- trigonal EuCd$_{2}$P$_{2}$ (europium cadmium phosphide) [P$\bar{3}$m1]: GGA-PBEsol net spin moment 1.40 μ_B/atom; vs lab value: saturation moment per atom = 1.38 μB (trigonal CaAl2Si2-type, 1.8 K, magnetometry)
- 3C-AlN: vdW-DF2 (remark: without LO-TO splitting) maximum zone-center phonon frequency (no LO-TO splitting) 621 1/cm; vs lab value: AlN (F-43m): highest zone-centre phonon = 646 cm⁻¹ (film, infrared spectroscopic ellipsometry)
- rhombohedral Bi$_{2}$Se$_{3}$: GGA-PBEsol orientation-averaged shear modulus G 20.4 GPa, effective isotropic Young modulus Y 50.3 GPa, isotropic Poisson ratio ν 0.230, single-crystal elastic constant C11 82.6 GPa, single-crystal elastic constant C12 23.1 GPa, single-crystal elastic constant C13 18.0 GPa; vs lab value: Bi2Se3 (R-3m): Young's modulus = 58.6 GPa (thin film on sapphire, approximate value)
- α-CsPbCl$_{3}$: r²SCAN+rVV10 lattice parameter along the a axis 5.627 Å; vs lab value: a = 5.605 Å (perovskite, high-temperature form, above 47 C)
- yttrium gallium garnet (Y$_{3}$Ga$_{5}$O$_{12}$): HSE06 hybrid DFT lattice parameter along the a axis 12.286 Å; vs lab value: a = 12.277 Å (cubic)
- NaLuS2 [R-3m], on the r2SCAN structure: G0W0@PBE calculated band gap E$_{g}$ 3.74 eV
- Ca3Ga3TaSi2O14 [P321]: optB88-vdW bulk modulus K 108 GPa
- Ta4AlC3 [P63/mmc]: HSE06 hybrid DFT orientation-averaged shear modulus G 163 GPa, effective isotropic Young modulus Y 404 GPa, isotropic Poisson ratio ν 0.238, single-crystal elastic constant C11 502 GPa, single-crystal elastic constant C12 146 GPa, single-crystal elastic constant C13 142 GPa; vs lab value: shear modulus = 132 GPa, Young's modulus = 324 GPa (β, 413 MAX phase), Poisson's ratio = 0.23 (β)